First-principles data

We ran DFT (LDA) on rhombohedral PbCs4Br6 and found that its lattice parameter along the a axis is 13.218 angstrom and its lattice constant c is 16.797 angstrom. When PbCs4Br6 (R-3c) is measured, a = 13.73, c = 17.32 Å (diffraction). When demicheleite-(I) (BiSI) is calculated with DFT-r2SCAN, the lattice parameter along the a axis is 8.775 angstrom, the lattice parameter b is 4.200 angstrom and the lattice constant c is 10.686 angstrom. In the lab, it shows a = 8.513, b = 4.176, c = 10.262 Å (powder X-ray diffraction, on the paper's own axes). When NiLa3 [Pnma] is calculated with r2SCAN+D4, the lattice parameter along the a axis is 7.035 angstrom, the lattice parameter b is 10.166 angstrom and the lattice constant c is 6.672 angstrom. When Nb3Ir [Pm-3n] is calculated with DFT-HSE06, the lattice parameter along the a axis is 5.130 angstrom. Measurements on it find a = 5.135 Å (A15). When HgCl2 [Pnma] is calculated with vdW-DF-cx, the lattice parameter along the a axis is 12.647 angstrom, the lattice parameter b is 5.983 angstrom and the lattice constant c is 4.283 angstrom. Measurements on it find a = 12.735, b = 5.963, c = 4.325 Å (diffraction, on the paper's own axes). When beta-Na2S2 [P63/mmc] is calculated with HSE06+D3, the lattice parameter along the a axis is 4.372 angstrom and the lattice constant c is 9.883 angstrom. In experiments on Na2S2 (P63/mmc), a = 4.494, c = 10.228 Å (β, Li2O2 type, X-ray diffraction). When L12 In3Yb is calculated with DFT-PBE, the lattice parameter along the a axis is 4.668 angstrom. When it is measured, a = 4.616 Å (diffraction). When alpha-Al2O3 [R-3c] is calculated with DFT-PBE, the lattice parameter along the a axis is 4.807 angstrom and the lattice constant c is 13.118 angstrom. Experiment gives Al2O3 (R-3c) a = 4.758, c = 12.991 Å (α). We ran revPBE+D3 on Os4EuSb12 [Im-3] and found that its lattice parameter along the a axis is 9.274 angstrom. Experimentally, it has a = 9.319 Å (filled skutterudite). We ran optB86b-vdW on tetragonal AuCsI3 perovskite and found that its lattice parameter along the a axis is 8.216 angstrom and its lattice constant c is 11.963 angstrom. When it is measured, a = 8.285, c = 12.085 Å (tetragonal distorted perovskite, single crystal, 298 K, single-crystal X-ray diffraction). When CdI2-type TiTe2 is calculated with r2SCAN-L, the lattice parameter along the a axis is 3.807 angstrom and the lattice constant c is 6.920 angstrom. Measurements on TiTe2 (P-3m1) find a = 3.79, c = 6.45 Å (CdI2 type). We ran optB88-vdW on tetragonal PbTiO3 [P4mm] and found that its lattice parameter along the a axis is 3.877 angstrom and its lattice constant c is 4.408 angstrom. Experimentally, it has a = 3.896, c = 4.144 Å (tetragonal perovskite, 298 K). When Dy2S3 [Pnma] is calculated with revPBE, the lattice parameter along the a axis is 7.387 angstrom, the lattice parameter b is 3.911 angstrom and the lattice constant c is 15.313 angstrom. When it is measured, a = 10.624, b = 3.866, c = 10.444 Å (X-ray diffraction, on the paper's own axes). When tolbachite (CuCl2) [C2/m] is calculated with PBE0, the lattice parameter along the a axis is 7.337 angstrom, the lattice parameter b is 3.302 angstrom, the lattice constant c is 7.533 angstrom and the lattice parameter β is 119.11 degrees. Measurements on it find a = 6.904, b = 3.3, c = 6.824 Å (298 K, powder X-ray diffraction, on the paper's own axes). When β-FeSO4 is calculated with optB88-vdW, the lattice parameter along the a axis is 8.765 angstrom, the lattice parameter b is 6.771 angstrom and the lattice constant c is 4.813 angstrom. In the lab, it shows a = 8.704, b = 6.801, c = 4.787 Å (293 K, diffraction, on the paper's own axes). We ran vdW-DF2 on GaV4S8 [F-43m] and found that its lattice parameter along the a axis is 10.007 angstrom. Measurements on GaV4S8 (F-43m) find a = 9.665 Å (295 K, synchrotron powder X-ray diffraction). When InHg7S6Cl5 [P-1] is calculated with DFT-HSE06, the lattice parameter along the a axis is 7.585 angstrom, the lattice parameter b is 10.952 angstrom, the lattice constant c is 14.102 angstrom, the unit-cell parameter α is 110.52 degrees, the lattice parameter β is 106.87 degrees and the γ is 91.52 degrees. We ran optB86b-vdW on zinc blende HgSe and found that its lattice parameter along the a axis is 6.201 angstrom. Experiment gives HgSe (F-43m) a = 6.07 Å (zinc blende, 300 K). When Ag2CrO4 [Pnma] is calculated with r2SCAN+rVV10, the lattice parameter along the a axis is 9.953 angstrom, the lattice parameter b is 6.915 angstrom and the lattice constant c is 5.442 angstrom. Experiment gives it a = 10.065, b = 7.013, c = 5.538 Å (powder X-ray diffraction, on the paper's own axes). When epsilon-FeSi is calculated with DFT-PBE, the lattice parameter along the a axis is 4.448 angstrom. As measured, it has a = 4.489 Å (cubic). When alpha-TeO2 [P41212] is calculated with DFT-r2SCAN, the lattice parameter along the a axis is 4.845 angstrom and the lattice constant c is 7.700 angstrom. As measured, it has a = 4.81, c = 7.613 Å (paratellurite, tetragonal). We ran PBE+D3 on ICl [P21/c] and found that its lattice parameter along the a axis is 11.875 angstrom, its lattice parameter b is 4.357 angstrom, its lattice constant c is 11.788 angstrom and its lattice parameter β is 116.10 degrees. We ran AM05 on lawrencite (FeCl2) [R-3m] (remark: it relaxed far from the starting structure) and found that its lattice parameter along the a axis is 3.447 angstrom and its lattice constant c is 26.885 angstrom. As measured, it has a = 3.593, c = 17.58 Å (lawrencite, 298 K, X-ray diffraction). When FePS3 [C2/m] is calculated with DFT-r2SCAN, the lattice parameter along the a axis is 5.907 angstrom, the lattice parameter b is 10.334 angstrom, the lattice constant c is 6.949 angstrom and the lattice parameter β is 106.64 degrees. When it is measured, a = 5.943, b = 10.299, c = 6.716 Å (ambient monoclinic (HP 0), 300 K, synchrotron powder XRD, on the paper's own axes).